Calculated properties

crystal; symmetry; system; method; remark; result; experiment
ZrTi₃O₈; C2/m; under 6 GPa; rigid-ion Morse (force field); -; volume 10.8 Å³/atom; -
Cs₂PtCl₄; P4/mmm; -; revPBE; -; volume 42.6 Å³/atom; Cs2PtCl4 (Cmcm): volume 37.50 Å³/atom (diffraction)
Gd3Al2Sb3P6; I-43m; -; PBE+U; -; formation energy -0.03 eV/atom; -
BiVS₄; P6̄m2; +1.2% uniaxial deformation along [11̄00]; PBE+D3(BJ); -; mean transverse strain -0.514 %; -
CrNi₃; R3̄m; -1.2% (0001) biaxial strain; PET-OMat-S (machine-learned potential); -; "energy relative to the unstrained cell 4.528 meV/atom; mean in-plane stress, positive in tension -5.808 GPa"; -
SnSi₂; Imma; -; SevenNet-l3i5 (machine-learned potential); -; volume 25.0 Å³/atom; -
Ba₂SrTi₃O₉; P3m1; -; GGA-PBE; -; calculated smallest direct gap 2.620 eV; -
TiTaCSi; R3m; -; RPBE; doubtful: it includes the strain energy of another functional's geometry; formation energy -0.57 eV/atom; -